First-principles data

Experimentally, bulk BiSbSe2Te (tetradymite solid solution, R-3m) has a band gap of 0.3 eV (77 K, scanning tunneling spectroscopy).
Task: estimate the DFT-LDA result for a sheet of BiSbSe2Te (R3m) (2 layers).
Answer: calculated bandgap 0.47 eV

Q: What does PET-OMat-S+D3(BJ) (machine-learned potential) give for the (110) surface of chalcopyrite AgGaS2 (I-42d) (4.0 Å film)?
A: The specific surface energy is 0.51 J/m².

Task: estimate the PET-MAD-S 1.6+D3(BJ) (machine-learned potential) result for a neutral missing sulfur atom (site 3 of 3) in a sheet of ordered WSe<sub>0.25</sub>S<sub>1.75</sub> (relative to the pure elements, supercell of 36 atoms).
Answer: ΔE<sub>f</sub> 3.43 eV

Task: estimate the LAK result for a neutral bismuth-on-antimony antisite defect in a sheet of SnBiSbTe<sub>4</sub> (28-atom host supercell) (remark: doubtful).
Answer: E<sub>vac</sub> − E<sub>CBM</sub> 3.97 eV

Task: estimate the PET-MAD-S 1.6+D3(BJ) (machine-learned potential) result for a freestanding sheet of 3R-WS<sub>2</sub> (R3m, rhombohedral) (2 layers thick).
Answer: cleavage energy 0.53 J/m²

Task: estimate the PET-OMat-S (machine-learned potential) result for a neutral missing niobium atom in a sheet of NbSe<sub>2</sub> (Nb-rich, in-plane ε<sub>xx</sub> = ε<sub>yy</sub> = +2.4%, 36 atoms per cell).
Answer: ΔE<sub>f</sub> 4.31 eV

Task: estimate the MACE-MPA-0+D3(BJ) (machine-learned potential) result for a neutral sulfur-on-selenium antisite defect (site 1 of 3) in trigonal ordered MoS<sub>0.5</sub>Se<sub>1.5</sub> (P3m1, trigonal) (relative to the pure elements, supercell of 24 atoms).
Answer: ΔE<sub>f</sub> -0.44 eV

In experiments on NiSi (Pnma), the work function is 4.82 eV.
Q: What does GGA-PBE give for the (001) surface of MnP-type NiSi (Pnma) (11.2 Å film)?
A: The electron work function is 4.44 eV.

Task: estimate the SevenNet-0 (machine-learned potential) result for TiRuO4 (Cmmm).
Answer: E<sub>f</sub> -1.98 eV per atom

Q: What does rev-vdW-DF2 give for monoclinic Mo<sub>4</sub>S<sub>3</sub>TeSe<sub>4</sub> (Pm, monoclinic) (remark: doubtful)?
A: The CBM effective mass is 0.62 mₑ.

Q: What does GGA-PBEsol give for a (110)-oriented fluorite-type CoSi<sub>2</sub> surface (9.5-Å-thick slab)?
A: The electronic DOS in a window of about ±0.2 eV centered on the Fermi energy is 0.553 states/eV per atom.

Task: estimate the r²SCAN result for monoclinic ordered Cd<sub>0.25</sub>Zn<sub>0.75</sub>O (Pm, monoclinic).
Answer: ρ 5.989 g/cm3, mean nearest-neighbor separation 1.994 Å, lattice parameter a 5.768 Å, length of lattice vector b 3.316 Å, cell parameter along the c axis 10.80 Å and angle β between the conventional lattice vectors a and c 90.36 deg

Q: What does TPSS give for a (110)-oriented chalcopyrite MgSiN<sub>2</sub> surface (8.2-Å-thick slab)?
A: The E<sub>vac</sub> − E<sub>CBM</sub> is 2.70 eV.

Task: estimate the RPBE result for Bi substituting for Nb (next to 6 N) in TaNb2CN2 (P3m1) (25% Bi).
Answer: electronic DOS in a window of about ±0.4 eV centered on the Fermi energy 0.491 states/eV per atom

Q: What does r²SCAN give for a (10-10)-oriented beta-Nb<sub>2</sub>N surface (P-31m, trigonal) (18.2-Å-thick slab)?
A: The electron work function is 3.87 eV.

Task: estimate the revPBE result for a neutral hafnium-on-zirconium antisite defect in rhombohedral HfZrCN (R3m, rhombohedral) (relative to the pure elements, supercell of 28 atoms) (remark: doubtful: it includes the strain energy of another functional's geometry).
Answer: ΔE<sub>f</sub> -0.05 eV